## monoclinic KPt2ScS6 in C2/m
r2SCAN results
magnetic moment per atom: 0.00 μB per atom

## TlCaI2Br in Cmcm
vdW-DF-cx results
magnetic moment per atom: 0.00 μB per atom

## tetragonal KTlCl4 in I41/a
r²SCAN+rVV10 results
mean atomic volume: 29.4 Å^3/atom
experiment: volume = 30.33 Å³/atom (diffraction)

## monoclinic Ba3Fe4CrO12 in C2
r²SCAN+U results
energy gain of the FM state over the most stable alternative spin configuration: -318 meV per magnetic atom

## triclinic CsNiO2 in P-1
HSE06 results
electronic band gap at the HSE06 level: 3.01 eV

## monoclinic CsBaNiO3 in P21/m
r²SCAN+U results
mean atomic volume: 19.7 Å^3/atom

## hexagonal KSnSb in P63mc
HSEsol results
calculated E_gap: 0.74 eV
experiment: optical gap = 0.54 eV (from a Tauc plot for an indirect gap, at an unstated temperature, by diffuse reflectance)

## K2SiN2 in Ibam
r2SCAN results
magnetic moment per atom: 0.00 μB per atom

## Rb2GeAs2 in Ibam
r²SCAN+rVV10 results
bulk modulus B: 22 GPa

## hexagonal Zr5Ga3 in P63/mcm
r2SCAN results
magnetic moment per atom: 0.15 μB per atom

## orthorhombic Sc3Ru2Si3 in Cmcm
r2SCAN results
modulus of volume elasticity: 137 GPa
shear modulus G: 79 GPa
Young modulus: 198 GPa

## tetragonal Cs4CoO2F3 in P4/nmm
r2SCAN results
site magnetic moment (max.): 2.58 μB
saturation magnetisation μ_0M_s: 0.00 T
energy gain of the FM state over the most stable alternative spin configuration: -99 meV per magnetic atom

## TlYCdTe3 in R3m
HSE06 results
calculated lowest direct bandgap: 1.87 eV

## orthorhombic VMn2FeB in Cmcm
r2SCAN results
mean atomic volume: 11.4 Å^3/atom

## rhombohedral rubidium hexafluorotantalate(V) (RbTaF6) in R-3, start: r²SCAN
G0W0@r²SCAN results
smallest direct quasiparticle gap from G0W0 on top of r2SCAN: 11.13 eV
difference between the direct and fundamental band gaps (G0W0 from r2SCAN): 0.02 eV

## rhombohedral Zr2Cu6P5 in R-3m
r2SCAN results
calculated density: 6.12 g cm⁻³
decomposition energy ΔEd (compound minus competing phases): 44 meV/atom
crystal binding energy relative to isolated atoms: 4.56 eV per atom
N(EF): 0.32 per eV per atom